Task: estimate the GFN1-xTB (tight binding) result for SnSiGe2 (space group P3m1) (+1.5% uniaxial strain along [1-100]) (remark: without LO-TO splitting).
Answer: highest zone-center phonon 344 cm⁻¹

Q: What does HSE06+D3 give for NBrCl (space group P-1) ((100)-plane biaxial strain: +2.4%) (remark: without LO-TO splitting)?
A: The highest zone-center phonon is 2548 cm⁻¹.

Task: estimate the PET-MAD-S 1.6 (machine-learned potential) result for Zn4S2SeTe (space group R3m) (remark: without LO-TO splitting).
Answer: highest zone-center phonon 329 cm⁻¹

Task: estimate the DFT (r2SCAN) result for SnZrF6 (space group R-3) (remark: without LO-TO splitting).
Answer: highest zone-center phonon 605 cm⁻¹

Q: What does PET-OMAD-S (machine-learned potential) give for Sn3PbSi2 (space group Imm2) (at the lattice parameters of Sn3GeSi2) (remark: without LO-TO splitting)?
A: The highest zone-center phonon is 361 cm⁻¹.

Q: What does DFT (PBEsol) give for ordered Ga0.75Al0.25As (space group R3m) (at the lattice parameters of Ga3AlP4) (remark: without LO-TO splitting)?
A: The highest zone-center phonon is 419 cm⁻¹.

Experimentally, unstrained PdSe2 (orthorhombic puckered pentagonal layered, Pbca) has a highest zone-centre phonon of 271.5 cm⁻¹ (300 K, Raman).
Task: estimate the rev-vdW-DF2 result for 1T-palladium diselenide (space group P-3m1) (+2% [0001] uniaxial strain) (remark: without LO-TO splitting).
Answer: highest zone-center phonon 221 cm⁻¹

Task: estimate the DFT (r2SCAN) result for Be3HgZn2Te6 (space group P3m1) (remark: without LO-TO splitting).
Answer: highest zone-center phonon 481 cm⁻¹

Task: estimate the DFT (PBEsol) result for Sc2InYN4 (space group R3m) (remark: without LO-TO splitting).
Answer: highest zone-center phonon 606 cm⁻¹

Task: estimate the CAM-B3LYP result for Mg2GeSiAs4 (space group I-4) (at the lattice parameters of Mg2SnSiAs4) (remark: without LO-TO splitting).
Answer: highest zone-center phonon 371 cm⁻¹

Task: estimate the hybrid DFT (HSE06) result for BaAg2SnS2Se2 (space group C2) (remark: without LO-TO splitting).
Answer: highest zone-center phonon 346 cm⁻¹

Task: estimate the DFT (r2SCAN) result for InMnVBr6 (space group P312) (remark: without LO-TO splitting).
Answer: highest zone-center phonon 219 cm⁻¹

Task: estimate the MACE-MPA-0 (machine-learned potential) result for Ag3GaP2O8 (space group C2/m) (remark: without LO-TO splitting).
Answer: highest zone-center phonon 1053 cm⁻¹

Q: What does DFT (r2SCAN) give for Cs2SiS3 (space group C2/m) (-0.75% [010] uniaxial strain) (remark: without LO-TO splitting)?
A: The highest zone-center phonon is 583 cm⁻¹.

Q: What does DFT (PBEsol) give for Zr2InN MAX phase ((0001)-plane biaxial strain: -0.75%) (remark: without LO-TO splitting)?
A: The highest zone-center phonon is 536 cm⁻¹.

Task: estimate the DFT (PBEsol) result for NaTaN2 (space group R-3m) (at p = 10 GPa) (remark: without LO-TO splitting).
Answer: highest zone-center phonon 696 cm⁻¹

Task: estimate the PET-OMat-S (machine-learned potential) result for Be2Ge2P3Bi (space group C2) (remark: without LO-TO splitting).
Answer: highest zone-center phonon 565 cm⁻¹

Task: estimate the hybrid DFT (HSE06) result for BaPdInAl (space group R3m) (remark: without LO-TO splitting).
Answer: highest zone-center phonon 258 cm⁻¹

Task: estimate the DFT (r2SCAN) result for LaPbSbO6 (space group P312) (at p = 5 GPa) (remark: without LO-TO splitting).
Answer: highest zone-center phonon 683 cm⁻¹

Task: estimate the PET-MAD-S 1.6 (machine-learned potential) result for MgCd2HgSe4 (space group I-42m) ((001)-plane biaxial strain: +1.2%) (remark: without LO-TO splitting).
Answer: highest zone-center phonon 277 cm⁻¹

Q: What does DFT (r2SCAN) give for MgCd2S2Te (space group P3m1) (remark: without LO-TO splitting)?
A: The highest zone-center phonon is 303 cm⁻¹.

When unstrained HgSe (F-43m) is measured, the highest zone-centre phonon is 133 cm⁻¹ (90 K, Raman scattering).
Task: estimate the Stillinger-Weber (force field) result for zinc-blende mercuric selenide (-0.5% [111] uniaxial strain) (remark: without LO-TO splitting).
Answer: highest zone-center phonon 217 cm⁻¹

Q: What does DFT (r2SCAN) give for RbCaCO3F (space group P-6m2) (at the lattice parameters of RbSrCO3F) (remark: without LO-TO splitting)?
A: The highest zone-center phonon is 1443 cm⁻¹.

Q: What does PBEsol+D3(BJ) give for Mg3Te2Se (space group Immm) (remark: without LO-TO splitting)?
A: The highest zone-center phonon is 244 cm⁻¹.

Task: estimate the hybrid DFT (HSE06) result for LaYSeS (space group R3m) (remark: without LO-TO splitting).
Answer: highest zone-center phonon 297 cm⁻¹

Task: estimate the DFT (r2SCAN) result for Ag2SnTe3 (space group Cmc21) (remark: without LO-TO splitting).
Answer: highest zone-center phonon 193 cm⁻¹

Q: What does DFT (PBEsol) give for YAuOSe (space group Cmme) (remark: without LO-TO splitting)?
A: The highest zone-center phonon is 492 cm⁻¹.

Task: estimate the PET-OMAD-S (machine-learned potential) result for YIn3GaN5 (space group R3m) (remark: without LO-TO splitting).
Answer: highest zone-center phonon 638 cm⁻¹

Q: What does PET-OMAD-S (machine-learned potential) give for V4CrFe (space group P4/mmm) ((001)-plane biaxial strain: +1%) (remark: without LO-TO splitting)?
A: The highest zone-center phonon is 318 cm⁻¹.

Q: What does DFT (r2SCAN) give for PbCd2S3 (space group Imm2) (+1.5% [001] uniaxial strain) (remark: without LO-TO splitting)?
A: The highest zone-center phonon is 286 cm⁻¹.

Q: What does DFT (r2SCAN) give for barium monoaluminate (space group Ama2) ((001)-plane biaxial strain: +1%) (remark: without LO-TO splitting)?
A: The highest zone-center phonon is 930 cm⁻¹.

Q: What does DFT (PBEsol) give for TiVGe (space group P4/nmm) (remark: without LO-TO splitting)?
A: The highest zone-center phonon is 324 cm⁻¹.